According to PBEsol, substitutional Ga on the Ge site (site 1 of 2) in Ge₂N₄Si [No. 9] (substitution level 1/8) has a lattice constant a of 6.734 Å, a lattice constant b of 9.477 Å, a lattice constant c of 5.801 Å, a mean distance from the doped site to its 4 nearest neighbours of 1.889 Å and a change in volume per atom of 0.836 %.
According to PBE+D3(BJ), ordered In₀.₅Ga₀.₅Se₀.₅Te₀.₅ [No. 160] ((0001) biaxial strain ε_∥ = -1.5%, ordered-cell indexing) has a lattice constant a of 3.999 Å and a lattice constant c of 25.04 Å.
According to PBE, the Li-Ru-Ga compound LiRuGa₂ [No. 225] has a lattice constant a of 6.070 Å. When it is measured, a = 6.077 Å (diffraction).
According to PBEsol, AlGa₅N₅P [No. 146] has a lattice constant a of 5.682 Å and a lattice constant c of 16.02 Å.
At the PBE level, substitutional Ge on the As site in ordered Ga₀.₅Al₀.₅P₀.₇₅As₀.₂₅ [No. 8] (substitution level 1/4) shows a lattice constant a of 13.12 Å, a lattice constant b of 3.905 Å, a lattice constant c of 6.835 Å, a mean distance from the doped site to its 4 nearest neighbours of 2.453 Å and a change in volume per atom of 0.226 %.
At the r²SCAN+D3(BJ) level, P substituting for O in CaH2O2 [P-3m1] (1 in 12) shows a lattice constant a of 3.627 Å, a lattice constant c of 5.203 Å, a mean distance from the doped site to its nearest neighbour of 1.401 Å and a change in volume per atom of 12.98 %.
According to r²SCAN, substitutional Sn on the Ga site (site 2 of 2) in ordered Ga₀.₅Al₀.₅As [No. 160] (25% Sn doping) has a lattice constant a of 4.032 Å, a lattice constant c of 40.70 Å, a mean distance from the doped site to its 4 nearest neighbours of 2.740 Å and a change in volume per atom of 4.700 %.
According to PBE, a (100)-oriented film of CoGeIrSi (thickness: approx. 14 Å, indexing: ordered cell) has a lattice constant a of 4.646 Å, a lattice constant b of 4.780 Å, a mean distance to the nearest neighbour of 2.385 Å and a height between the outermost atoms of 12.66 Å.
At the PBE+D3(BJ) level, HfTiTe4 [P-3m1] shows a lattice constant a of 3.790 Å and a lattice constant c of 12.93 Å.
At the PBE+D3(BJ) level, titanium sulfide (TiS₂) [No. 164] shows a lattice constant a of 3.357 Å, a lattice constant c of 5.511 Å, a density of 3.458 g/cm³, a mean distance to the nearest neighbour of 2.408 Å and a mean spacing of the layers of 5.511 Å. When it is measured, a = 3.408, c = 5.7 Å (hexagonal) and the density is 3.27 g/cm³ (C6).
According to PBE, ordered In₀.₅Al₀.₅N [No. 156] has a lattice constant a of 3.336 Å, a lattice constant c of 5.500 Å, a density of 5.318 g/cm³, a mean distance to the nearest neighbour of 1.967 Å and a mean distance from Al to its 4 nearest neighbours of 1.971 Å.
At the rVV10 level, Sb substituting for Te (next to 3 Mo) in WMoTe4 [P-6m2] (1 in 16) shows a lattice constant a of 3.605 Å, a lattice constant c of 14.05 Å, a mean distance from the doped site to its 3 nearest neighbours of 2.795 Å and a change in volume per atom of -0.786 %.
At the PBEsol level, an atomically thin sheet of gallium selenide (GaSe) shows a lattice constant a of 3.755 Å, a mean distance to the nearest neighbour of 2.456 Å, a height between the outermost atoms of 4.808 Å and a mean distance from Ga to its 4 nearest neighbours of 2.463 Å.
According to PBEsol, MoB4 [Immm] has a lattice constant a of 2.942 Å, a lattice constant b of 4.953 Å and a lattice constant c of 5.760 Å.
At the PBEsol level, CNZr₃ [No. 161] shows a lattice constant a of 5.657 Å and a lattice constant c of 15.80 Å.
According to PBEsol, anti-PbCl2-type Rb₂S has a lattice constant a of 8.218 Å, a lattice constant b of 5.049 Å and a lattice constant c of 9.868 Å.
At the rev-vdW-DF2 level, substitutional P on the Se site (site 2 of 3) in ordered ZrS₀.₅Se₁.₅ [No. 156] (substitution level 1/12) shows a lattice constant a of 3.734 Å, a lattice constant c of 11.97 Å, a mean distance from the doped site to its 3 nearest neighbours of 2.568 Å and a change in volume per atom of -1.740 %.
According to LDA, GeN₄Si₂ [No. 160] has a lattice constant a of 5.543 Å and a lattice constant c of 13.65 Å.
At the PBE+D3(BJ) level, substitutional Sn on the Ga site (site 2 of 2) in ordered In₀.₅Ga₀.₅Se₀.₇₅Te₀.₂₅ [No. 156] (substitution level 1/8) shows a lattice constant a of 4.007 Å, a lattice constant c of 16.36 Å, a mean distance from the doped site to its 4 nearest neighbours of 2.760 Å and a change in volume per atom of 1.818 %.
According to r²SCAN, Rb substituting for K in KI [Fm-3m] (1 in 16) has a lattice constant a of 7.115 Å, a mean distance from the doped site to its 6 nearest neighbours of 3.621 Å and a change in volume per atom of 0.869 %.
According to PBE, Hf2ZrTiN4 [P2/m] has a lattice constant a of 5.509 Å, a lattice constant b of 3.176 Å and a lattice constant c of 5.510 Å.
At the PBEsol level, substitutional P on the S site in ordered PbS₀.₅Te₀.₅ [No. 166] (substitution level 1/7) shows a lattice constant a of 4.341 Å, a lattice constant c of 21.41 Å, a mean distance from the doped site to its 6 nearest neighbours of 2.897 Å and a change in volume per atom of -1.090 %.
According to PBE+D3(BJ), substitutional vanadium on the Nb site in NbS₃SeW [No. 156] (substitution level 1/4) has a lattice constant a of 3.234 Å, a lattice constant c of 12.20 Å, a mean distance from the doped site to its 6 nearest neighbours of 2.436 Å and a change in volume per atom of -1.185 %.
At the r²SCAN level, substitutional O on the N site in sodium barium nitride (NaBa₃N) [No. 194] (substitution level 1/6) shows a lattice constant a of 8.504 Å, a lattice constant c of 6.906 Å, a mean distance from the doped site to its 6 nearest neighbours of 2.748 Å and a change in volume per atom of -0.846 %.
At the PBEsol level, Ga substituting for Al in SrAl2Si2 [P-3m1] (1 in 12) shows a lattice constant a of 4.177 Å, a lattice constant c of 7.325 Å, a mean distance from the doped site to its 4 nearest neighbours of 2.530 Å and a change in volume per atom of -0.107 %.
At the PBE level, AlAs₂In₂P [No. 8] shows a lattice constant a of 13.90 Å, a lattice constant b of 4.205 Å, a lattice constant c of 5.949 Å and a β of the conventional cell of 115.2 °.
At the r²SCAN level, YTh3 [Pm-3m] shows a lattice constant a of 5.061 Å.
According to PBEsol, indium aluminum nitride (In₅AlN₆) [No. 146] has a lattice constant a of 5.997 Å and a lattice constant c of 16.78 Å.
At the PBE level, substitutional Br on the S site (site 3 of 4) in ordered Cd₀.₂₅Zn₀.₇₅S [No. 156] (substitution level 1/16) shows a lattice constant a of 3.936 Å, a lattice constant c of 13.19 Å, a mean distance from the doped site to its 4 nearest neighbours of 2.767 Å and a change in volume per atom of 2.560 %.
At the PBE level, Cd₂HgS₂Se [No. 156] shows a lattice constant a of 4.272 Å and a lattice constant c of 10.48 Å.
According to PBEsol, zinc-blende SiGe [F-43m] has a lattice constant a of 5.541 Å, a density of 3.933 g/cm³, a mean distance to the nearest neighbour of 2.399 Å and a mean distance from Ge to its 4 nearest neighbours of 2.399 Å.
According to PBEsol, a (11-20) film of HfSiC2 (about 10 Å thick (on the ordered crystal's own axes)) has a lattice constant a of 5.680 Å, a lattice constant b of 5.876 Å, a mean distance to the nearest neighbour of 1.926 Å and a height between the outermost atoms of 8.566 Å.